First-principles data

1. YGaN2 (P-4m2): GGA-PBEsol elastic constant C13 119.7 GPa, elastic constant C33 171.6 GPa, elastic constant C44 27.00 GPa, Poisson's ratio (Hill average) 0.390, longitudinal speed of sound in a polycrystal 5.817 km/s, transverse speed of sound in a polycrystal 2.473 km/s
2. NbHfC (R3m): GGA-PBEsol elastic constant C13 111.1 GPa, elastic constant C33 305.2 GPa, elastic constant C44 21.91 GPa, Drude plasma energy (mean over directions) 4.562 eV, Drude plasma energy (in the basal plane) 4.288 eV, Drude plasma energy (along c) 5.066 eV
3. WC-type MoP: GGA-PBEsol elastic constant C13 166.6 GPa, elastic constant C33 517.8 GPa, elastic constant C44 183.5 GPa, Poisson's ratio (Hill average) 0.246, longitudinal speed of sound in a polycrystal 7.619 km/s, transverse speed of sound in a polycrystal 4.424 km/s
4. TiTaW2 (P4mm): GGA-PBEsol elastic constant C13 162.2 GPa, elastic constant C33 293.1 GPa, elastic constant C44 73.62 GPa, Drude plasma energy (mean over directions) 6.745 eV, Drude plasma energy (in the basal plane) 7.123 eV, Drude plasma energy (along c) 5.915 eV
5. ZrHfCSi (P4/mmm): GGA-PBEsol elastic constant C13 59.18 GPa, elastic constant C33 356.6 GPa, elastic constant C44 65.95 GPa, Drude plasma energy (mean over directions) 2.993 eV, Drude plasma energy (in the basal plane) 3.149 eV, Drude plasma energy (along c) 2.652 eV
6. HfTiCO (P4/mmm): GGA-PBEsol elastic constant C13 84.31 GPa, elastic constant C33 557.8 GPa, elastic constant C44 112.5 GPa, Drude plasma energy (mean over directions) 6.457 eV, Drude plasma energy (in the basal plane) 6.881 eV, Drude plasma energy (along c) 5.512 eV
7. ordered Sn0.5Si0.5O2 (I41/amd): GGA-PBEsol elastic constant C13 144.9 GPa, elastic constant C33 440.9 GPa, elastic constant C44 85.29 GPa, Poisson's ratio (Hill average) 0.309, longitudinal speed of sound in a polycrystal 7.744 km/s, transverse speed of sound in a polycrystal 4.069 km/s
8. TiSiC2 (P-4m2): GGA-PBEsol elastic constant C13 139.1 GPa, elastic constant C33 301.9 GPa, elastic constant C44 47.17 GPa, Poisson's ratio (Hill average) 0.363, longitudinal speed of sound in a polycrystal 8.640 km/s, transverse speed of sound in a polycrystal 4.001 km/s
9. TiHfC2 (P4/mmm): GGA-PBEsol elastic constant C13 107.5 GPa, elastic constant C33 552.6 GPa, elastic constant C44 169.5 GPa, Poisson's ratio (Hill average) 0.205, longitudinal speed of sound in a polycrystal 7.354 km/s, transverse speed of sound in a polycrystal 4.478 km/s
10. AlB2-type TaB2 (P6/mmm): GGA-PBEsol elastic constant C13 208.5 GPa, elastic constant C33 489.1 GPa, elastic constant C44 227.1 GPa, Poisson's ratio (Hill average) 0.226, longitudinal speed of sound in a polycrystal 6.995 km/s, transverse speed of sound in a polycrystal 4.165 km/s
11. hcp Ru, under 6 GPa: GGA-PBEsol elastic constant C13 214.2 GPa, elastic constant C33 753.0 GPa, elastic constant C44 217.2 GPa, Poisson's ratio (Hill average) 0.251, longitudinal speed of sound in a polycrystal 7.293 km/s, transverse speed of sound in a polycrystal 4.204 km/s [lab value: Ru (P63/mmc) at ambient pressure: C44 = 181 GPa, Poisson's ratio = 0.245 (single crystal, Hill average of measured single-crystal constants), longitudinal speed of sound = 6530 m/s; Ru (hcp, P63/mmc) at ambient pressure: C13 = 168.2 GPa, C33 = 624.2 GPa, transverse speed of sound = 3740 m/s, or 3.74 km/s]
12. TaHfC2 (P4/mmm): GGA-PBEsol elastic constant C13 111.8 GPa, elastic constant C33 686.7 GPa, elastic constant C44 193.2 GPa, Drude plasma energy (mean over directions) 6.589 eV, Drude plasma energy (in the basal plane) 6.434 eV, Drude plasma energy (along c) 6.887 eV